Simulation summary

We ran PBE on the neutral Hf vacancy (V(Hf)) (next to 4 P and 4 Si) in Hf2 I1 P1 Si2 (space group P4mm) (calculated in a cell of 24 atoms) and found that its DOS within ~0.4 eV of EF is 0.408 states/eV per atom.

We ran r2SCAN+D3(BJ)-ATM+SOC on substitutional Na on the K site (Na(K)) in K2 Nb1 O6 Sb1 (space group Pmm2) (1 of 8 replaced) (remark: doubtful: it includes the strain energy of another functional's geometry) and found that its energy of substitution is 0.31 eV.

When Mg1 S4 Zn3 (space group P-43m) is calculated with PBE, the mass per unit volume is 3.465 g/cm3, the ⟨dNN⟩ is 2.376 Å, the cell parameter a is 5.508 Å, the mean interatomic distance between zinc and its 4 nearest neighbouring atoms is 2.367 Å and the mean interatomic distance between magnesium and its 4 nearest neighbouring atoms is 2.439 Å.

When Li1 Sb1 Te2 (space group P-3m1) is calculated with PBEsol, the B0 is 35 GPa.

When Al1 As2 In2 P1 (010) (space group Cm) (thickness t = 6.2 Å) is calculated with PBE+D3(BJ) (remark: doubtful: it includes the strain energy of another functional's geometry), the E_surf is 0.84 J m⁻².

When substitutional Fe on the Co site (Fe(Co)) (site 2 of 2) in C14 Laves phase TaCo2 (with 12.5% iron) is calculated with r2SCAN, the DOS within ~0.4 eV of EF is 1.210 states/eV per atom, the spin polarization ratio near the Fermi energy is -16.97 %, the net spin magnetisation per cell is 6.936 μB and the largest local magnetic moment (spin contribution) is 2.334 μB.

We ran PBEsol on a neutral Cu-on-P antisite defect (Cu(P)) in Cu1 Mg1 P1 (space group Pnma) (24-atom simulation cell, with respect to the elemental phases) and found that its formation enthalpy is 1.88 eV.

When a neutral Ge vacancy in Zn2SnGeO6 (space group R3) (40-atom cell) is calculated with PBEsol, the average outward displacement of the defect's nearest neighbors is 0.174 Å and the max. displacement of host atoms is 0.385 Å.

We ran PBE on substitutional B on the C site (B(C)) (next to 1 Nb, 2 Ta and 3 Ti) in C5 Nb1 Ta2 Ti2 (space group C2/m) (with 20% boron) and found that its DOS within ~0.4 eV of EF is 0.306 states/eV per atom.

In the lab, GaTe0.5Se0.5 (alloy, monoclinic, C2/m) shows a band gap of 1.8 eV (nanostructure, photoluminescence). We ran SCAN on a two-dimensional (2D) nanosheet of Ga2 Se1 Te1 (space group P6_3mc) (2-layer) and found that its computed VBM–CBM gap is 1.28 eV.

When substitutional Hf on the Zr site (Hf(Zr)) in N2 Ti1 Zr1 (space group P3m1) (1 of 9 replaced) is calculated with LAK, the DOS within ~0.4 eV of EF is 0.277 states/eV per atom.

When substitutional O on the C site (O(C)) in C2 Cr1 Sc1 (space group P6_3/mmc) (1 of 16 replaced) is calculated with TPSS (remark: doubtful: the cell isn't fully relaxed), the DOS within ~0.4 eV of EF is 0.471 states/eV per atom, the spin polarization ratio near the Fermi energy is 11.15 %, the net spin magnetisation per cell is 5.455 μB and the largest local magnetic moment (spin contribution) is 1.463 μB.

When rhombohedral Sb (0001) (thickness t = 18.4 Å) is calculated with PET-MAD-S 1.6 (machine-learned potential), the E_surf is 0.19 J m⁻².

When L10 NiFe (101) (thickness t = 8.2 Å) is calculated with PBEsol, the workfunction is 4.82 eV.

We ran GLLB-SC on HfSnS4 (space group Imma) and found that its effective mass of electrons is 0.32 m_e.

When N2 Ru1 W1 (11-20) (space group P3m1) (thickness t = 8.5 Å) is calculated with LDA, the ⟨dNN⟩ is 1.947 Å, the separation of the film's two opposite outermost atomic planes is 7.153 Å and the smallest interatomic separation is 1.878 Å.

When O4 Pb1 Sn3 (space group Amm2) is calculated with LDA (VWN), the computed lowest direct band-gap energy E_dir is 1.557 eV.

When Al2 Nb1 Ru1 (space group I-4m2) is calculated with r2SCAN, the DOS within ~0.4 eV of EF is 0.473 states/eV per atom.

We ran r2SCAN on Ru1 Te1 Ti1 (110) (space group F-43m) (thickness t = 8.6 Å) and found that its E_vac − E_VBM is 4.10 eV.

We ran PBE+D3(BJ) on a sheet of Hf2SSe2Te (space group Pm) (2 layers) and found that its ⟨dNN⟩ is 2.637 Å, its height difference Δz between the highest and lowest atoms is 9.817 Å and its average interlayer distance d is 6.326 Å.

We ran HSE06@PBE on Cd2 S1 Se3 Zn2 (space group Pm) and found that its computed maximum gap around the Fermi energy is 1.802 eV and its computed HOMO-LUMO energy gap ΔEHL is 1.802 eV.

When MoSeTe (space group P63mc) is calculated with rSCAN, the hole effective mass (harmonic mean over directions) is 1.019 m_e.

When C2 Nb1 Ta1 (space group P-6m2) is calculated with PBEsol, the lowest zone-center optical phonon frequency (negative if imaginary) is 121.4 cm-1.

When a neutral Ni-on-Hf antisite defect (Ni(Hf)) in As2 Hf1 Ni4 (space group P4_2/mnm) (28-atom simulation cell, with respect to the elemental phases) is calculated with PBEsol, the formation enthalpy is 2.53 eV.

When orthorhombic PdGe (010) (thickness t = 5.3 Å) is calculated with PBEsol, the DOS within ~0.4 eV of EF is 0.438 states/eV per atom.

Experiment gives Pd3Pb (Pm-3m) a volume of 16.16 Å³/atom (diffraction). We ran PBE on Pd3Pb (space group Pm-3m) and found that its cell volume per atom is 17.6 Å^3/atom.

We ran PBE0@PBE on Al1 Ga1 N2 (space group P3m1) ((0001) biaxial strain, ε∥ = -2%) and found that its computed maximum gap around the Fermi energy is 4.971 eV and its computed HOMO-LUMO energy gap ΔEHL is 4.971 eV.

We ran CHGNet 0.3.0 (machine-learned potential) on Cu2 Sb2 Sr1 (100) (space group P4/nmm) (thickness t = 9.0 Å) and found that its E_surf is 0.31 J m⁻².

When substitutional Bi on the Sn site (Bi(Sn)) in O4 Pb2 Sn1 (space group P4_2/mbc) (1 of 4 replaced) is calculated with r2SCAN, the largest local magnetic moment (spin contribution) is 0.132 μB.

When C5 Hf4 Ti1 (100) (space group C2/m) (thickness t = 9.3 Å) is calculated with PBEsol, the ⟨dNN⟩ is 2.150 Å, the separation of the film's two opposite outermost atomic planes is 8.089 Å and the smallest interatomic separation is 1.989 Å.

When the (11-20) surface of hcp Al (space group P63/mmc) (7.1 Å film) is calculated with PBE, the ⟨dNN⟩ is 2.809 Å, the separation of the film's two opposite outermost atomic planes is 5.642 Å and the smallest interatomic separation is 2.806 Å.

We ran PBE on As1 Nb1 P1 Ta1 (space group Imm2) and found that its lowest zone-center optical phonon frequency (negative if imaginary) is 133.3 cm-1.